DFT results

According to PBEsol, HfCoNiSi3 [R3m] (at 6 GPa) has an average volume per atom of 13.9 Å³/atom.
At the PBEsol level, Y2TaNbO8 [#3] shows an average volume per atom of 12.1 Å³/atom.
At the PET-MAD-S 1.6 (machine-learned potential) level, Ba2Ga3Al [Cm] shows an E_form of -0.51 eV/atom.
At the PET-MAD-S 1.6 (machine-learned potential) level, KNa2VO4 [#121] shows a G_Hill of 20.23 GPa, a VRH Young's modulus of 52.97 GPa, a c11 of 107.6 GPa, a c12 of 23.79 GPa, a c13 of 34.43 GPa and a c33 of 46.21 GPa.
At the LDA level, NbW5V2 [#139] shows a DOS near E_F (about ±0.2 eV) of 0.501 states/eV per atom.
According to vdW-DF3-opt2, HfMoGa [#107] has an E_form of -0.22 eV/atom.
According to AM05, Hf2MnVPt4 [#65] has a magnetization M of 0.64 Bohr magnetons per atom.
According to HSE06, MgIn2GeN4 [#121] has a theoretical electronic band gap of 1.96 eV.
At the LDA level, BaAg2P4 [#70] shows a theoretical electronic band gap of 0.00 eV.
According to HSE06, Cs4H4TeSSe2 [#8] (remark: doubtful: it relaxed to a cell whose proportions differ from the given one's by over 8%) has an orientationally averaged effective hole mass (harmonic average) of 1.102 m_0, a G_Hill of 3.53 GPa, a VRH Young's modulus of 9.31 GPa, a maximum zone-centre vibrational frequency of the computational cell of 2674 cm^-1, a ΔE_mix vs. P1 Cs2H2SSe and P1 Cs2H2TeSe of 0.883 meV per atom and an isotropic Poisson ratio (VRH) of 0.319.
According to r2SCAN, TiP-type HfP has an electrical resistivity at 300 K of 27.7 μΩ·cm.
According to HSE06, InGa3P3Sb [Pm] (+2.25% shear strain between [010] and [100]) has a theoretical E_g^dir of 0.540 eV, a total energy per atom referenced to zero strain of 1.620 meV per atom and a shear stress of 0.971 GPa.
At the r2SCAN level, alpha-cristobalite GeO2 [#92] (-1% (100) biaxial strain) shows a total energy per atom referenced to zero strain of 0.500 meV per atom and a mean in-plane stress σ_∥ (positive = tensile) of -0.552 GPa.
According to PBEsol, ordered GaP0.75Sb0.25 [#38] has a softest optical mode frequency at q = 0 (negative if unstable) of 44.28 cm^-1, a direction-averaged lattice contribution to the thermal conductivity at 300 K of 23.28 W/m·K and a direction-averaged lattice contribution to the thermal conductivity at 300 K with every element isotopically pure of 24.06 W/m·K.
According to MS-PBEl, ZrCo2As2 [#139] has a DOS near E_F (about ±0.2 eV) of 0.376 states/eV per atom, a spin polarization near the Fermi level of -11.81 % and a highest spin moment of any atom of 0.709 μ_B.
According to PBEsol, α-Ti (uniaxial [11-20] strain of +0.5%) has a softest optical mode frequency at q = 0 (negative if unstable) of 128.3 cm^-1.
According to SCAN+rVV10, LaSc3S4 [#221] (-1.5% (001) biaxial strain) has an average volume per atom of 19.4 Å³/atom.
At the vdW-DF3-opt2 level, SrLaAu2P2 [#164] shows a theoretical electronic band gap of 0.00 eV.
At the r2SCAN level, BaMgN12 [#22] shows an E_form of -0.03 eV/atom.
According to HSE06, Mo4WRu3 [#139] (using the Ta4WRu3 cell parameters) has a DOS near E_F (about ±0.2 eV) of 0.936 states/eV per atom.
At the PET-MAD-S 1.6 (machine-learned potential) level, Zn2ZrO4 [#74] (remark: without LO-TO splitting) shows a highest phonon wavenumber at q = 0 (without LO–TO splitting) of 667 cm^-1.
At the SOGGA level, CuSi2P3 [#44] (at 3 GPa) shows an average volume per atom of 17.1 Å³/atom.
According to r2SCAN, TiMo2Sb [P42/mmc] has a theoretical electronic band gap of 0.00 eV.
At the r²SCAN+SOC level, Mg2Zn4Se3S2Te [P1] shows an orientationally averaged effective hole mass (harmonic average) of 0.446 m_0 and a ΔE_mix vs. P3 Mg2Zn4S5Te and P3 Mg2Zn4Se5Te of 6.324 meV per atom.
Measurements on CdZnSe2 (alloy, F-43m) find a band gap of 2.1 eV (experimental value quoted from Adachi's 2009 compilation). According to HSE06, CdZnSe2 [I-42d] has a theoretical electronic band gap of 1.82 eV.
As measured, KNbO3 (Amm2) has an electronic permittivity of 4.5 (single crystal, at 1060 nm, square of refractive index at 1.06 um) and a refractive index of 2.2912 (single crystal, at 600 nm). As measured, KNbO3 (orthorhombic, Amm2) has a size of the birefringence of 0.1789 (single crystal, at 532 nm). According to PBEsol, KNbO3 [#148] has a softest optical mode frequency at q = 0 (negative if unstable) of 114.3 cm^-1, a mean electronic dielectric constant ε_∞ of 3.853, a zero-frequency electronic refractive index (directional average) of 1.963 and a birefringence Δn (n_e − n_o) of -0.353.
According to PBEsol, InPbI2Br [#8] (remark: without LO-TO splitting) has a highest phonon wavenumber at q = 0 (without LO–TO splitting) of 130 cm^-1.
At the r2SCAN level, Ga7NAs6 [R3m] shows a density ρ of 5.352 g/cm³, an average nearest-neighbor distance ⟨d_NN⟩ of 2.342 Å, a cell parameter a of 3.912 Å, a lattice parameter c of 66.82 Å and a mean distance between the Ga site and its first-shell neighbors of 2.391 Å.
According to HSEsol, Sc2PdAg [#225] has an average volume per atom of 18.4 Å³/atom.
According to r²SCAN+rVV10, HfZrPtSe6 [P3m1] (+1% biaxial strain in the (0001) plane, other dimensions held) has a total energy per atom referenced to zero strain of 2.450 meV per atom and a mean in-plane stress σ_∥ (positive = tensile) of 1.607 GPa.
According to OFR2, Zr2CO [#166] (uniaxial [0001] strain of +0.5%) has a DOS near E_F (about ±0.2 eV) of 0.301 states/eV per atom, a Fermi velocity averaged over the Fermi surface of 6.587 10⁵ m/s, a total energy per atom referenced to zero strain of 0.159 meV per atom and a uniaxial tensile stress (negative in compression) of 1.218 GPa.
According to r2SCAN, Al2ZrO5 [#63] (-1% (001) biaxial strain) has a total energy per atom referenced to zero strain of 2.205 meV per atom and a mean in-plane stress σ_∥ (positive = tensile) of -3.189 GPa.